## DyAu₂In [Fm3̄m, cubic]
DFT-PBEsol results
unit-cell parameter a: 6.897 Å
lab value: a = 6.885 Å (Heusler type, 298 K, cubic cell doubled relative to CsCl cell)

## LaNi₃Zn₂ [Cmcm, orthorhombic]
DFT-r2SCAN results
unit-cell parameter a: 9.472 Å
lattice parameter b: 8.117 Å
cell length c: 4.995 Å
crystal density: 7.710 g/cm3
⟨dNN⟩: 2.512 Å
min. internuclear distance: 2.424 Å

## HSbS₂ [P1̄, triclinic], neutral H vacancy, 32-atom cell, chemical potentials of the pure elements
r²SCAN+D3(BJ) results
formation energy E_f: 1.13 eV

## GeSiC [P1, triclinic]
optPBE-vdW results
density of electronic states g(E) within roughly 0.4 eV on either side of the Fermi level: 0.147 states/eV per atom

## Sr₃SSe₂ (010) surface [Immm, orthorhombic], 6.1 Å thick film
DFT-HSE06 results
⟨dNN⟩: 3.022 Å
distance between the top and bottom atomic planes of the slab: 3.283 Å
min. internuclear distance: 2.954 Å

## CdI2-type nickel dioxide, Co at the Ni position, 1 out of 18
TM results
remark: doubtful: it includes the strain energy of another functional's geometry
substitution energy: -0.51 eV

## SrMg₄Ga₂ (100) surface [Cmmm, orthorhombic], 11.3 Å thick film
MS0 results
remark: doubtful: it includes the strain energy of another functional's geometry
surface formation energy: 0.90 J/m^2

## Hf3MnIr2 [P4/mmm]
PET-OMat-S (machine-learned potential) results
remark: without LO-TO splitting
highest Γ-point phonon frequency: 222 1/cm

## HfTiSiGe (010) surface [P2₁/m, monoclinic], 3.7 Å thick film
DFT-PBEsol results
workfunction: 4.19 eV

## 4H-tin disulfide, As at the Sn position, 1 out of 8
r²SCAN+rVV10 results
unit-cell parameter a: 3.639 Å
cell length c: 11.95 Å
average distance from the dopant site to its 6 nearest neighbors: 2.522 Å
change in cell volume per atom: -1.130 %

## ThIn₂PbTe₄ [P2/m, monoclinic]
OFR2 results
computed widest gap in the density of states around EF: 0.637 eV
computed energy gap between occupied and unoccupied states: 0.637 eV

## MgIr₂Sn₂, thin film exposing the (101̄0) face, slab thickness of about 12 Å, surface indexed in the ordered cell
DFT-HSE06 results
computed band gap: 0.00 eV

## TiNbAlN [P6̄m2, hexagonal]
SevenNet-l3i5 (machine-learned potential) results
lowest optical phonon frequency at Γ (imaginary shown as negative): 65.36 1/cm

## TaAg2Pt2 [Cm]
r²SCAN+SOC results
volume per atom: 16.2 Å³/atom

## TiNbMoCu [F4̄3m, cubic]
MACE-MPA-0 (machine-learned potential) results
volume per atom: 15.5 Å³/atom

## YNbO4 [I41/amd]
DFT-PBEsol results
formation enthalpy: -3.18 eV per atom

## Mg₂Cd₂SeTe₃ [R3m, rhombohedral], In at the Cd position (next to 4 Te), 1 out of 8
DFT-HSE06 results
computed energy gap between occupied and unoccupied states: 0.000 eV

## Nb₄Mo₃Cr (110) surface [P4/mmm, tetragonal], 4.5 Å thick film
SOGGA results
net spin moment: 0.24 μB/atom

## RbCuO₂ [C2/c, monoclinic], K at the Rb position, 1 out of 8
r²SCAN+D3(BJ)-ATM results
computed widest gap in the density of states around EF: 1.307 eV
computed energy gap between occupied and unoccupied states: 1.307 eV

## Na₂ZnSi₂O₆ [Fdd2, orthorhombic]
DFT-r2SCAN results
unit-cell parameter a: 7.106 Å
lattice parameter b: 21.36 Å
cell length c: 7.405 Å
lab value: a = 7.12, b = 21.503, c = 7.4 Å (diffraction, on the paper's own axes)

## CoCu₂Al₄ (110) surface [C2/m, monoclinic], 7.9 Å thick film
rev-vdW-DF2 results
workfunction: 4.43 eV

## InSbSnS [R3m, rhombohedral]
r²SCAN+rVV10 results
remark: doubtful: so small a gap may close between the k-points
computed band gap: 0.02 eV

## Zn₄SSeTe₂ [Pmm2, orthorhombic], neutral Te-on-Zn antisite (next to 2 Se and 2 Te), 32-atom cell, chemical potentials of the pure elements
r²SCAN+D4 results
formation energy E_f: 3.60 eV

## LaZrNi₂Ge₂ (112̄0) surface [P3̄m1, trigonal], 8.3 Å thick film
vdW-DF-C09 results
workfunction: 3.71 eV